HSE06 predicts that orthorhombic Al<sub>2</sub>SeO<sub>6</sub> in Pnnm has a calculated minimum vertical gap between the valence and conduction bands of 4.82 eV and a calculated band gap with SOC of 4.82 eV.
HSE06+D3 gives HfSe2Br2 in C2/m a calculated minimum vertical gap between the valence and conduction bands of 1.85 eV, a calculated band gap with SOC of 1.78 eV, a density of 6.40 g/cm³ and a signed distance to the hull of all other phases (positive above) of 19 meV atom⁻¹.
HSE06 predicts that monoclinic MgCa<sub>2</sub>TeO<sub>6</sub> in C2/m has a calculated minimum vertical gap between the valence and conduction bands of 5.16 eV.
HSE06 predicts that monoclinic Sr<sub>5</sub>Si<sub>2</sub>N<sub>6</sub> in C2/c has a calculated minimum vertical gap between the valence and conduction bands of 2.67 eV, a calculated band gap with SOC of 2.52 eV, a density of 4.48 g/cm³ and a signed distance to the hull of all other phases (positive above) of -63 meV atom⁻¹.
HSE06 predicts that triclinic Mn<sub>4</sub>MgO<sub>8</sub> in P-1 has a calculated minimum vertical gap between the valence and conduction bands of 2.78 eV, a density of 4.30 g/cm³ and a signed distance to the hull of all other phases (positive above) of 37 meV atom⁻¹.
HSE06 gives triclinic Ti<sub>2</sub>ZrO<sub>6</sub> in P1 a calculated minimum vertical gap between the valence and conduction bands of 4.38 eV and a calculated band gap with SOC of 4.38 eV.
HSE06 gives monoclinic Ba<sub>3</sub>NF<sub>3</sub> in P2<sub>1</sub>/m a calculated minimum vertical gap between the valence and conduction bands of 2.63 eV and a calculated band gap with SOC of 2.27 eV.
HSE06 gives tetragonal TiGeO<sub>4</sub> in P-42<sub>1</sub>m a calculated minimum vertical gap between the valence and conduction bands of 3.27 eV.
HSE06 gives CsCu2TaSe4 in Ama2 a calculated minimum vertical gap between the valence and conduction bands of 2.73 eV and a calculated band gap with SOC of 2.64 eV.
r²SCAN+U+rVV10 gives orthorhombic V<sub>2</sub>MnO<sub>5</sub> in Cmcm a calculated minimum vertical gap between the valence and conduction bands of 2.02 eV.
Experiment gives Mn3TeO6 (R-3) an optical gap of 2.6 eV (from a plot for an indirect gap, at room temperature, by diffuse reflectance, on a powder). r²SCAN+U gives rhombohedral manganese orthotellurate in R-3 a calculated minimum vertical gap between the valence and conduction bands of 1.55 eV and a calculated band gap with SOC of 1.55 eV.
HSE06 gives monoclinic BiLaO<sub>4</sub> in C2/c a calculated minimum vertical gap between the valence and conduction bands of 2.73 eV, a calculated band gap with SOC of 2.72 eV, a density of 7.74 g/cm³ and a signed distance to the hull of all other phases (positive above) of 36 meV atom⁻¹.
HSE06+D3 gives orthorhombic SnScCuS<sub>3</sub> in Cmc2<sub>1</sub> a calculated minimum vertical gap between the valence and conduction bands of 2.12 eV, a calculated band gap with SOC of 1.63 eV, a density of 4.75 g/cm³ and a signed distance to the hull of all other phases (positive above) of 32 meV atom⁻¹.
HSE06 predicts that orthorhombic Ga<sub>2</sub>InN<sub>3</sub> in Cmc2<sub>1</sub> has a calculated minimum vertical gap between the valence and conduction bands of 2.16 eV and a calculated band gap with SOC of 2.16 eV.
HSE06 gives TlTiWO5F in Ima2 a calculated minimum vertical gap between the valence and conduction bands of 4.38 eV and a calculated band gap with SOC of 4.23 eV.
HSE06 predicts that rhombohedral thallium antimony telluride in R-3m has a calculated minimum vertical gap between the valence and conduction bands of 0.32 eV.